We ran PET-OMat-S (machine-learned potential) on MnZnO2 (Pmc21) (remark: without LO-TO splitting) and found that its ω_max(Γ) is 491 cm^-1.
When InAl2GaN3Sb (P1) is calculated with SevenNet-l3i5 (machine-learned potential) (remark: without LO-TO splitting), the ω_max(Γ) is 692 cm^-1.
We ran GGA-PBE on Sc2GaN3 (Immm) (at 5 GPa) (remark: without LO-TO splitting) and found that its ω_max(Γ) is 596 cm^-1.
We ran r2SCAN+rVV10 on 1T-NiTe2 (P-3m1) (+2% biaxial strain in the (0001) plane) (remark: without LO-TO splitting) and found that its ω_max(Γ) is 212 cm^-1.
We ran MACE-MPA-0 (machine-learned potential) on monoclinic Ni2PtFe (C2/m) (remark: without LO-TO splitting) and found that its ω_max(Γ) is 230 cm^-1.
We ran r2SCAN+D3(BJ) on CsCl-type CsBr (Pm-3m) (remark: without LO-TO splitting) and found that its ω_max(Γ) is 78 cm^-1. Measurements on CsBr (Pm-3m) find a highest zone-centre phonon of 76.39 cm⁻¹ (measured phonon dispersion).
When tetragonal ZnHgMg2O4 (P4mm) is calculated with MACE-MPA-0 (machine-learned potential) (remark: without LO-TO splitting), the ω_max(Γ) is 524 cm^-1.
We ran SevenNet-0 (machine-learned potential) on cubic ZrCa6O8 (Fm-3m) (remark: without LO-TO splitting) and found that its ω_max(Γ) is 587 cm^-1.
When trigonal SnCu2F6 (P-31m) is calculated with GGA-PBE (remark: without LO-TO splitting), the ω_max(Γ) is 363 cm^-1.
When trigonal PbSi5C6 (P3m1) is calculated with GFN1-xTB (tight binding) (remark: without LO-TO splitting), the ω_max(Γ) is 882 cm^-1.
When rock salt stannous telluride (Fm-3m) is calculated with GGA-PBEsol (remark: without LO-TO splitting), the ω_max(Γ) is 38 cm^-1. When it is measured, the zone-centre TO phonon is 25.8 cm⁻¹ (rock salt, 4 K).
When monoclinic Pd4LaBaAs4 (C2/m) is calculated with SevenNet-l3i5 (machine-learned potential) (remark: without LO-TO splitting), the ω_max(Γ) is 197 cm^-1.
When orthorhombic Ga2TeSe (Fmmm) is calculated with PET-OMAD-S (machine-learned potential) (remark: without LO-TO splitting), the ω_max(Γ) is 249 cm^-1.
When ScBiO2Te (I4mm) is calculated with GGA-PBEsol (remark: without LO-TO splitting), the ω_max(Γ) is 476 cm^-1.
When LiOH (P4/nmm) (-1.6% uniaxial strain along [110]) is calculated with PBE+D3(BJ) (remark: without LO-TO splitting), the ω_max(Γ) is 3785 cm^-1. As measured, unstrained LiOH (P4/nmm) has a highest zone-centre phonon of 3678 cm⁻¹ (powder, infrared absorption).
When hexagonal HfKPBr2 (P-6m2) is calculated with GGA-PBEsol (remark: without LO-TO splitting), the ω_max(Γ) is 323 cm^-1.
We ran LAK on a 2D sheet of molybdenum(IV) selenide (remark: without LO-TO splitting) and found that its ω_max(Γ) is 350 cm^-1.
We ran PET-OMat-S (machine-learned potential) on rock-salt LaAs (Fm-3m) (at 4 GPa) (remark: without LO-TO splitting) and found that its ω_max(Γ) is 127 cm^-1.
When cubic cesium silicofluoride (Fm-3m) (P = 5 GPa) is calculated with GGA-PBEsol (remark: without LO-TO splitting), the ω_max(Γ) is 727 cm^-1. In experiments on Cs2SiF6 (Fm-3m) at ambient pressure, the highest zone-centre phonon is 723 cm⁻¹ (powder, infrared absorption in Nujol mull).
We ran MACE-MPA-0 (machine-learned potential) on tetragonal GeBiSbS4 (I-4m2) (remark: without LO-TO splitting) and found that its ω_max(Γ) is 233 cm^-1.
When tetragonal SrBaO2 (P4/mmm) is calculated with PBEsol+D3(BJ) (remark: without LO-TO splitting), the ω_max(Γ) is 296 cm^-1.
When tetragonal Hg2ClI (I4mm) is calculated with LDA (remark: without LO-TO splitting), the ω_max(Γ) is 240 cm^-1.
When orthorhombic ZrSi2CGe2 (Imm2) is calculated with GGA-PBE (remark: without LO-TO splitting), the ω_max(Γ) is 788 cm^-1.
We ran SevenNet-l3i5 (machine-learned potential) on KNbO3 (Amm2) (remark: without LO-TO splitting) and found that its ω_max(Γ) is 601 cm^-1. In experiments on it, the highest zone-centre phonon is 600 cm⁻¹ (orthorhombic perovskite, ceramic, 300 K, Raman).